r2SCAN+rVV10 predicts that Pca2₁ Hf0.5Zr0.5O2 with 3.12% Sr on cation sites, compensated by vacancies on 1.56% of O sites ((001) film, +3% biaxial strain, one Zr16Hf15SrO63 SQS) (remark: not checked against measurements) has a cell length a of 5.420 angstrom, a b of 5.197 angstrom and a c lattice parameter of 5.006 angstrom.
PBEsol predicts that Al/Ta co-substituted rutile TiO2 (1 Al and 1 Ta per 8 f.u., each replacing one Ti) (RuO2-clamped (110) epitaxial film, most stable arrangement identified, space group Cm, ideal rutile axis convention with a ≤ b) (remark: not checked against measurements; for one orientation of the dopants) has an a-axis length of 4.506 angstrom, a lattice constant b of 4.506 angstrom, a unit cell parameter c of 3.094 angstrom, a V/Z of 31.40 Å^3 and a maximum deviation of the cell angles from 90° of 0.8 °.
r2SCAN+rVV10 gives polar orthorhombic (Pca21) ZrO2 with Gd on 6.25% of the cation sites and compensating vacancies on 1.56% of the O sites ((111) film at -2% biaxial strain, one quasi-random Zr30Gd2O63 cell) (remark: not checked against measurements; the polar phase is strongly distorted) a cell length a of 5.192 angstrom, a b of 5.086 angstrom and a c lattice parameter of 5.133 angstrom.
r²SCAN gives PtLu (space group Pnma, no. 62) (a > c > b) a cell length a of 6.844 angstrom, a lattice constant b of 4.420 angstrom and a unit-cell parameter c of 5.469 angstrom.
r2SCAN+rVV10 gives charge-compensated Al/Si co-doped polar orthorhombic HfO2 (Pca2_1) with Al on 6.25% and Si on 3.12% of cation sites and vacancies on 1.56% of O sites (σ = 0, single SQS configuration, Hf29Al2SiO63) (remark: not checked against measurements) a cell length a of 5.230 angstrom, a b of 4.972 angstrom and a c lattice parameter of 5.022 angstrom.
PBEsol predicts that anatase (TiO2)_8 containing 5 substitutional Hf at Ti positions (SG P2, 1 SQS cell, unstressed, ideal-anatase axes a ≤ b) (remark: not checked against measurements) has an a-axis length of 3.900 angstrom, a lattice constant b of 3.900 angstrom, a unit cell parameter c of 10.221 angstrom, a V/Z of 38.86 Å^3 and a maximum deviation of the cell angles from 90° of 0.2 °.
r2SCAN+rVV10 predicts that polar orthorhombic (Pca21) Hf0.5Zr0.5O2 with Ga on 6.25% of the cation sites and compensating vacancies on 1.56% of the O sites ((001) film at +2% biaxial strain, one quasi-random Hf15Zr15Ga2O63 cell) (remark: not checked against measurements) has a cell length a of 5.348 angstrom, a b of 5.127 angstrom and a c lattice parameter of 5.004 angstrom.
LDA predicts that a rutile TiO2 supercell (16 formula units) containing 1 oxygen vacancy and 2 Al substituting for Ti (most stable configuration found, (101)-oriented film, -2% in-plane biaxial strain, P1 symmetry, axes of the ideal rutile cell) (remark: not checked against measurements; the rutile cell can't hold a distortion that may lower it; for one orientation of the dopants) has an a-axis length of 4.492 angstrom, a lattice constant b of 4.446 angstrom, a unit cell parameter c of 2.928 angstrom, a V/Z of 29.22 Å^3 and a maximum deviation of the cell angles from 90° of 1.8 °.
LDA gives layered hexagonal AlN (constrained planar) with 33.3% of the cations replaced by Sc in complete columns along the c axis (fully relaxed Al32Sc16N48 supercell) a cell length a of 3.397 angstrom and a c lattice parameter of 4.267 angstrom.
r2SCAN+rVV10 gives an anatase TiO2/HfO2 (001) superlattice (1 and 1 cation planes in turn, stress-free, space group C2, the ideal anatase cell's axes a ≤ b) (remark: not checked against measurements) an a-axis length of 3.902 angstrom, a lattice constant b of 3.902 angstrom, a unit cell parameter c of 9.985 angstrom, a V/Z of 38.00 Å^3 and a maximum deviation of the cell angles from 90° of 0.5 °.
r²SCAN gives vanadium aluminum carbide MAX phase a cell length a of 2.885 angstrom and a unit-cell parameter c of 13.119 angstrom. Experimentally, it has a = 2.91, c = 13.14 Å (powder, XRD).
HSE06 gives Dy-doped wurtzite AlN with Dy on 33.3% of cation sites (σ = 0, single SQS configuration, Al32Dy16N48) (remark: not checked against measurements) a cell length a of 3.349 angstrom and a c lattice parameter of 5.192 angstrom.
r2SCAN+rVV10 predicts that Yb-doped rocksalt AlN with 25% of the cation sites substituted (σ = 0, single SQS configuration, Al36Yb12N48) (remark: not checked against measurements) has a cell length a of 4.277 angstrom.
LDA predicts that an anatase TiO2/SnO2 (001) superlattice (alternating layers 3 and 1 cation planes thick, no external stress, P-4m2 structure, ideal anatase setting with a ≤ b) (remark: not checked against measurements) has an a-axis length of 3.776 angstrom, a lattice constant b of 3.776 angstrom, a unit cell parameter c of 9.835 angstrom and a V/Z of 35.05 Å^3.
PBEsol predicts that Al0.75Sc0.25N (wurtzite), Si content 6.25% of cation sites, compensating cation vacancies 2.08% of cation sites ((0001) film, -3% biaxial strain, one Al32Sc12Si3N48 SQS) (remark: not checked against measurements) has a cell length a of 3.122 angstrom and a c lattice parameter of 5.132 angstrom.
PBEsol gives a rutile TiO2 supercell (16 formula units) containing 1 oxygen vacancy and 2 Dy substituting for Ti (most stable configuration found, cell and ions fully relaxed, P1 symmetry, ideal rutile axes (a ≤ b)) (remark: not checked against measurements; the rutile cell is partly reconstructed; the rutile cell can't hold a distortion that may lower it) an a-axis length of 4.641 angstrom, a lattice constant b of 4.661 angstrom, a unit cell parameter c of 3.037 angstrom, a V/Z of 32.80 Å^3 and a maximum deviation of the cell angles from 90° of 3.1 °.
r2SCAN+rVV10 predicts that ZrO2:(Sc,Nb) in the polar Pca2₁ phase, on 6.25% and 6.25% of cation sites respectively (σ = 0, single SQS configuration, Zr28Sc2Nb2O64) (remark: not checked against measurements) has a cell length a of 5.260 angstrom, a b of 5.044 angstrom and a c lattice parameter of 5.071 angstrom.
PBEsol predicts that Sr5Ti4O13 in the Ruddlesden-Popper structure ((001) film at -3% biaxial strain, space group Ccce, the ideal Ruddlesden-Popper cell's axes a ≤ b) (remark: not checked against measurements) has an a-axis length of 3.769 angstrom, a lattice constant b of 3.769 angstrom, a unit cell parameter c of 36.770 angstrom, a V/Z of 261.20 Å^3 and an average cation–anion–cation bond angle between linked octahedra of 167.7 °.
r²SCAN predicts that AlZr3N (space group Cmcm, no. 63) (a < c < b) has a cell length a of 3.370 angstrom, a lattice constant b of 11.546 angstrom and a unit-cell parameter c of 8.992 angstrom. In experiments on it, a = 3.369, b = 11.498, c = 8.982 Å (single crystal, single-crystal X-ray diffraction, on the paper's own axes).
r²SCAN predicts that Al-substituted Ga0.75Sc0.25N in the zinc blende structure, with an Al cation site fraction of 25% (σ = 0, single SQS configuration, Ga24Sc12Al12N48) has a cell length a of 4.560 angstrom.
r2SCAN+rVV10 gives the 180° polarization domain wall on the (010) plane of orthorhombic Hf0.625Zr0.375O2 (space group No. 29, Pca2_1) (wall type with switched tetragonal distortion and zero relative shift of the polar layers, equivalent locally to Pbca, one random distribution of the cations, 168 sites in the model) a lattice parameter a of a single domain of 5.245 angstrom, a lattice constant b (of a single domain) of 5.035 Å and a c (single domain) of 5.058 angstrom.
r²SCAN predicts that Pt5MgAs (space group P4/mmm, no. 123) has a cell length a of 3.949 angstrom and a unit-cell parameter c of 7.124 angstrom.
r²SCAN predicts that Y-substituted Al0.67Sc0.33N in the zinc blende structure, with an Y cation site fraction of 16.7% (σ = 0, single SQS configuration, Al24Sc16Y8N48) (remark: not checked against measurements) has a cell length a of 4.682 angstrom.
PBEsol predicts that rutile TiO2 ((110) film at -1% biaxial strain, space group Imma, the ideal rutile cell's axes a ≤ b) (remark: not checked against measurements) has an a-axis length of 4.585 angstrom, a lattice constant b of 4.585 angstrom, a unit cell parameter c of 2.910 angstrom, a V/Z of 30.58 Å^3 and a maximum deviation of the cell angles from 90° of 0.9 °.